Simulation summary

| compound | symmetry | case | observed | functional | remark | result |
|---|---|---|---|---|---|---|
| CuAl2-type CuIn₂ | I4/mcm | - | - | WC | doubtful: it includes the strain energy of another functional's geometry | formation enthalpy 0.01 eV atom⁻¹ |
| KGaS2 | I-42d | - | - | r2SCAN meta-GGA | - | directionally averaged hole effective mass (harmonic mean) 0.815 mₑ |
| Zr2FeAl3 | P63/mmc | - | - | SOGGA11 | not the ground state; doubtful | magnetic moment per atom 0.09 μB/atom |
| Cr₅MgSe₈ | F4̄3m | - | - | r2SCAN meta-GGA | - | magnetic moment per atom 1.14 μB/atom |
| Nb₂TaSiC₄ | P3m1 | P3m1 site ordering, fraction of unlike pairs = 30% | - | DFT (PBEsol) | - | formation enthalpy 0.08 eV atom⁻¹ |
| chalcopyrite MgGeAs₂ | - | at p = 0.5 GPa | - | PBEsol+SOC | - | computed band-gap energy 0.71 eV |
| CuY₃Se₆ | P1̄ | +2% axial strain in the [001] direction | - | HSE06 hybrid DFT | doubtful | computed direct gap Eg,dir 0.502 eV |
| Bi₃SbV₄O₁₆ | P2 | biaxial ε∥ = +0.8%, (100) plane | - | PET-OMat-S (machine-learned potential) | - | strain energy 0.586 meV/atom; mean in-plane stress σ∥ (positive = tensile) 0.823 GPa |
| Cd₂PbSnBr₄I₄ | P1̄ | biaxial ε∥ = +0.75%, (100) plane | - | HSE06 hybrid DFT | - | conduction-band effective mass 0.36 mₑ |
| YCr2Si2 | I4/mmm | -2% biaxial strain in the (001) plane | - | PBEsol+SOC | - | magnetic moment per atom 0.00 μB/atom |
| Zn4O3S | I-42m | - | - | DFT (PBEsol) | - | formation enthalpy -1.26 eV atom⁻¹ |
| SnMg₂SiN₄ | I4̄ | - | - | PBEsol+D3 | - | bulk modulus B 146 GPa |
| CsAuF4 | P4/mmm | - | - | HSE03 | - | DOS within ~0.2 eV of EF 0.102 states/eV per atom |
| TiSnS₂Se₂ | P1̄ | at the lattice parameters of SnSiS₂Se₂ | - | DFT-LDA | - | DOS within ~0.2 eV of EF 0.324 states/eV per atom |
| SnPtU | P6̄2m | +0.5% axial strain in the [11̄00] direction | - | HISS | - | DOS within ~0.2 eV of EF 0.224 states/eV per atom; electron spin polarization in an energy window around EF 42.38 %; largest on-site spin moment 2.713 Bohr magnetons |
| Zn₅In₂ | R3̄m | - | - | DFT (PBEsol) | - | mean atomic volume 18.4 Å³ per atom |
| CoB2O4 | C2/c | spins 90° spiral | - | PBEsol+U | - | largest on-site spin moment 2.655 Bohr magnetons |
| Pt₃Ta | Pmmn | - | - | DFT (PBEsol) | - | formation enthalpy -0.74 eV atom⁻¹ |
| YAP (AlYO₃) | - | - | a = 5.33, b = 7.37, c = 5.18 Å (on the paper's own axes), density = 5.37 g/cm³ (298 K, Ce-activated) | r2SCAN meta-GGA | - | unit-cell parameter a 5.322 Å; lattice constant b 7.376 Å; unit-cell parameter c 5.180 Å; crystal density 5.353 g/cm^3; avg. NN distance rNN 1.972 Å; minimum distance from O to its nearest neighbors 1.897 Å |
| S | C2/c | at p = 6 GPa | - | LC-ωPBE | - | computed direct gap Eg,dir 7.503 eV |
| Sn₂In₃PdAg₂Cu₄ | Pm | +1% axial strain in the [001] direction | - | PET-MAD-S 1.6 (machine-learned potential) | - | mean atomic volume 19.5 Å³ per atom |
| NiPt₂Co₃Pd₂ | I4̄m2 | - | - | EAM (force field) | - | minimum optical phonon frequency ω_min at the Γ point (imaginary modes negative) 91.44 cm⁻¹ |
| BiTiBaNaO₆ | F4̄3m | biaxial ε∥ = +0.5%, (001) plane | - | SCAN+rVV10 | - | mean atomic volume 13.3 Å³ per atom |
| zircon VGdO₄ | - | +0.5% axial strain in the [110] direction | - | DFT (PBEsol) | doubtful | directionally averaged hole effective mass (harmonic mean) 5.383 mₑ |
| CdAs₂ | I4₁22 | biaxial ε∥ = +2%, (110) plane | - | DFT-LDA | - | reflectivity at 589 nm 51.15 %; real part of the complex refractive index at 589 nm 4.839; k (589 nm) 2.351; real part of the complex refractive index at 193 nm 1.065; k (193 nm) 2.198 |
| WTi₄N₅ | I4/mmm | - | - | DFT (PBEsol) | - | DOS within ~0.2 eV of EF 0.438 states/eV per atom |
| V₂Sr₃Se₇ | I4/mmm | at p = 3 GPa | - | DFT (PBEsol) | - | volumetric change -4.682 % |
| Fe₂LaSi | P6₃/mmc | - | - | r2SCAN+SOC | - | magnetic moment per atom 0.80 μB/atom |
| Hf₅Sb₄ | I4/m | - | - | PET-OMAD-S (machine-learned potential) | - | minimum optical phonon frequency ω_min at the Γ point (imaginary modes negative) 57.29 cm⁻¹ |
| Cr3Au7 | C2/m | - | - | HISS | not the ground state | computed band-gap energy 0.00 eV |
| NiAs-type MgSe | P63/mmc | - | - | r2SCAN meta-GGA | - | elastic modulus C33 150.4 GPa; elastic modulus C44 30.23 GPa; ν_VRH 0.262; polycrystalline longitudinal sound velocity 5.287 km s⁻¹; shear sound speed (polycrystalline) 3.003 km s⁻¹; Debye temperature from elastic wave velocities 362.8 K |
| Ga₂InSe₄ | P4̄2m | biaxially strained by +2.4% in the (100) plane, cell otherwise fixed | - | r2SCAN meta-GGA | - | avg. NN distance rNN 2.518 Å; minimum distance from Se to its nearest neighbors 2.480 Å; d_max from Se to its first coordination shell 2.738 Å |